First-principles data

| Crystal | Symmetry | Case | measured | Method | Remark | Result |
|---|---|---|---|---|---|---|
| VNCl | Cmmm, orthorhombic | under 2 GPa | - | DFT (PBE) | - | density of states within about 0.2 eV of the Fermi level 0.354 states/eV per atom; spin polarisation near the Fermi level 62.24 %; largest spin moment on one atom 0.731 μB |
| Hf4CN3 | Pm-3m, cubic | - | - | DFT (PBEsol) | - | density of states within about 0.2 eV of the Fermi level 0.254 states/eV per atom; shear modulus (Hill average) 186.8 GPa; Young's modulus (Hill average) 459.7 GPa; elastic constant C11 629.1 GPa; elastic constant C12 112.4 GPa; elastic constant C44 150.0 GPa |
| AuInSSe | R3m, rhombohedral | - | - | TPSS | - | calculated band gap 0.0 eV |
| ordered Mg0.5Zn0.5Se | P3m1, trigonal | - | - | DFT (PBEsol) | - | hole mass (harmonic mean over directions) 0.406 m_e |
| boron nitride | P-6m2, hexagonal | +3% uniaxial strain parallel to [11-20] | unstrained BN (P-6m2): optical gap 6.04 eV (deep-UV cryogenic micro-photoluminescence of the exciton) | GLLB-SC | - | calculated band gap 7.1 eV |
| ordered Hf0.25Zr0.75O2 | Pmm2, orthorhombic | +1.2% uniaxial strain parallel to [001] | - | DFT (PBEsol) | - | lattice constant a 3.574 Å; lattice constant b 7.146 Å; lattice constant c 5.226 Å; density 7.218 g/cm³; mean distance to the nearest neighbour 2.065 Å; shortest distance from O to its first shell of neighbours 2.057 Å |
| Pd7Se2 | P21/c | -3.6% biaxial strain in the (010) plane | unstrained Pd7Se2 (P21/c): volume 15.45 Å³/atom (diffraction) | r2SCAN meta-GGA | - | volume 16 Å³ per atom |
| HfTaZr2Si4 | Pmmm | - | - | DFT (PBEsol) | - | density 8.040 g/cm³; mean distance to the nearest neighbour 2.668 Å; lattice constant a 3.797 Å; lattice constant b 4.710 Å; lattice constant c 7.557 Å; mean distance from the Zr site to its 12 nearest neighbours 2.908 Å |
| HfBrCl | P4/nmm | - | - | DFT (PBE) | - | lowest optical phonon at the zone centre (negative if imaginary) -71.91 cm⁻¹ |
| ordered Mo0.25W0.75S2 | R3m, rhombohedral | under biaxial strain of -2.25% in the (0001) plane | - | PBE+D3(BJ) | - | energy relative to the unstrained cell 17.40 meV/atom; mean in-plane stress, positive in tension -7.248 GPa |
| ZrHf2N4 | Pm, monoclinic | - | - | DFT (PBE) | doubtful | hole mass (harmonic mean over directions) 2.623 m_e |
| LaYSc8Ga2N12 | C2/m, monoclinic | - | - | r2SCAN meta-GGA | - | electron effective mass 0.30 electron masses |